Crystal & Symmetry & Case & observed & Functional & Remark & Result \\
\hline
LaPd6Cu6 & C2/m, No. 12 & neutral vacancy on the palladium sublattice (site 1 of 3), 26-site supercell & - & hybrid DFT (HSE06) & - & average DOS within approximately ±0.4 eV of the Fermi level 0.248 states/eV per atom \\
CoPdSi & P4/nmm & Al substituting for Si, 1 in 8 & - & hybrid DFT (HSE06) & doubtful: it includes the strain energy of another functional's geometry & substitution energy -2.4 eV \\
Zr5Ru & C2/m & (100) surface, 10.2 Å film & - & DFT (PBEsol) & - & specific surface energy 1.7 J m⁻² \\
Lu2Si2O7 & C2/m, No. 12 & - & a = 6.762, b = 8.835, c = 4.711 Å (293 K, X-ray diffraction, on the paper's own axes) & hybrid DFT (HSE06) & - & unit-cell parameter a 6.763 angstrom; unit-cell edge length b 8.872 angstrom; lattice constant c 4.732 angstrom; cell angle beta (conventional cell) 102.1 deg \\